Simulation summary

ordered Zn0.5Cd0.5Se0.25Te0.75 (C2) (on the lattice of Zn2Cd2STe3) was studied in DFT (r2SCAN) (remark: without LO-TO splitting), where its highest zone-center phonon equals 211 cm⁻¹.
Y2Ni2GeSi (P-6m2) was studied in DFT (r2SCAN) (remark: doubtful: it relaxed to a cell whose proportions differ from the given one's by over 8%), where its volume equals 18 Å³ per atom.
Within HISS, orthorhombic ruthenium diboride (+1.5% shear strain between [001] and [100]) is found to have a computed band gap of 0.0 eV. In experiments on unstrained RuB2 (Pmmn), the band gap is 0 eV (a metal, no gap).
Within DFT (LDA), IrWO5 (I4mm) (remark: doubtful) is found to have a volume of 17 Å³ per atom.
rock-salt zinc oxide (Fm-3m) (-1.5% uniaxial strain along [111]) was studied in r2SCAN+D4, where its energy relative to the unstrained cell equals 1.671 meV/atom and its uniaxial stress, positive in tension equals -3.670 GPa.
Within hybrid DFT (HSE06), CdPtF6 (R-3) is found to have a computed smallest direct gap of 4.426 eV.
B4PAsSb2 (R3m) was studied in optB88-vdW, where its hole mass (harmonic mean over directions) equals 0.239 m_e.
Sn5S3Se2 (R-3m) (on the lattice of Pb5S3Se2) was studied in DFT-PBEsol (remark: without LO-TO splitting), where its highest zone-center phonon equals 202 cm⁻¹.
Within DFT-PBEsol, KTlAg4Nb2S8 (Pm) (remark: doubtful) is found to have an electron effective mass of 1.46 electron masses.
PdPt5Fe2 (I4/mmm) was studied in EAM (force field) (remark: not the ground state), where its volume equals 14 Å³ per atom.
inverse Heusler Mn2RuSn (-0.5% biaxial strain in the (111) plane) was studied in BEEF-vdW, where its volume equals 16 Å³ per atom.
Within DFT-PBEsol, AlGaTe3 (Cc) (+1% biaxial strain in the (100) plane) (remark: without LO-TO splitting) is found to have a highest zone-center phonon of 329 cm⁻¹.
Within DFT-PBEsol, Li2CdGeSe2Te2 (Fmm2) (-1% biaxial strain in the (010) plane) is found to have an energy relative to the unstrained cell of 0.959 meV/atom and a mean in-plane stress, positive in tension of -0.573 GPa.
Ag3UO4 (I4/mmm) was studied in DFT (r2SCAN) (remark: doubtful), where its density of states within about 0.2 eV of the Fermi level equals 0.157 states/eV per atom and its spin polarisation near the Fermi level equals 69.54 %.
Within GFN1-xTB (tight binding), ordered Ga0.5Al0.5P0.75Sb0.25 (P3m1) is found to have a volume of 23 Å³ per atom.
Within SCAN+rVV10, Eu2O2Se (P-3m1) is found to have a density of states within about 0.2 eV of the Fermi level of 0.889 states/eV per atom, a spin polarisation near the Fermi level of 96.39 % and a largest spin moment on one atom of 6.125 μB.
Within hybrid DFT (HSE06), CsCl-type iron monosilicide (+2% biaxial strain in the (111) plane) (remark: without LO-TO splitting) is found to have a highest zone-center phonon of 378 cm⁻¹. In the lab, unstrained FeSi (cubic B20, P213) shows a highest zone-centre phonon of 454 cm⁻¹ (single crystal, 4 K, far-infrared reflectivity).
Within rSCAN, TaTiW2 (Fm-3m) is found to have a volume of 16 Å³ per atom.
Within DFT (r2SCAN), Cd2PbZnSTe3 (Amm2) (remark: without LO-TO splitting) is found to have a highest zone-center phonon of 195 cm⁻¹.
L12 Ni3Pd (Pm-3m) was studied in HISS, where its computed band gap equals 0.0 eV.
TaNbV3 (Cm) (at 3 GPa) was studied in hybrid DFT (HSE06), where its computed band gap equals 0.0 eV.
chalcopyrite CuAlS2 (I-42d) (-1.5% biaxial strain in the (110) plane) was studied in DFT (LDA) (remark: doubtful: the result may owe much to the strain of another method's geometry), where its computed band gap equals 1.7 eV. Experimentally, unstrained CuAlS2 (chalcopyrite, I-42d) has a band gap of 3.5 eV (direct).
Within DFT-PBEsol, ordered LaW2PbSi0.5Ge0.5C (I4mm) is found to have a density of states within about 0.4 eV of the Fermi level of 0.502 states/eV per atom, a shear modulus (Hill average) of 81.98 GPa, a Young's modulus (Hill average) of 205.3 GPa, an elastic constant C11 of 306.7 GPa, an elastic constant C12 of 128.7 GPa and an elastic constant C13 of 85.24 GPa.
RuPd2PtGe2 (P-4m2) was studied in PBEsol+DMFT, where its largest lasting moment of a d shell in the paramagnet equals 0.228 μB, its largest instantaneous moment of a d shell equals 1.487 μB and its mass enhancement of the quasiparticles equals 1.152.
TaMoSi (Ima2) was studied in DFT (r2SCAN), where its phonon-limited resistivity at 300 K equals 60 μΩ cm.
Within optPBE-vdW, ordered Sn0.5Ge0.5 (P-6m2) (-1% uniaxial strain along [0001]) is found to have a volume of 30 Å³ per atom.
Within SevenNet-l3i5 (machine-learned potential), Ru2Ga3 (I4/mmm) is found to have an elastic constant C44 of 18.81 GPa, a Poisson's ratio (Hill average) of 0.430, a longitudinal speed of sound in a polycrystal of 4.497 km/s, a transverse speed of sound in a polycrystal of 1.574 km/s and an elastic Debye temperature of 219.5 K.
PbZnSnTe3 (Imm2) was studied in MACE-MPA-0 (machine-learned potential), where its formation energy equals -0.3 eV per atom.
Within HSEsol, LiSr2AgO4 (P4/mmm) is found to have an electron effective mass of 0.96 electron masses.
Nb2RhSi2 (P4/mbm) was studied in DFT (r2SCAN), where its formation energy equals -0.7 eV per atom.
KH2I (Pmmn) was studied in r2SCAN+D3(BJ) (remark: without LO-TO splitting), where its highest zone-center phonon equals 4364 cm⁻¹.
pyrite-type SiO2 (Pa-3) (at 6 GPa) was studied in PBE0, where its volume equals 7 Å³ per atom. When SiO2 (P3121) at ambient pressure is measured, the volume is 12.62 Å³/atom (diffraction).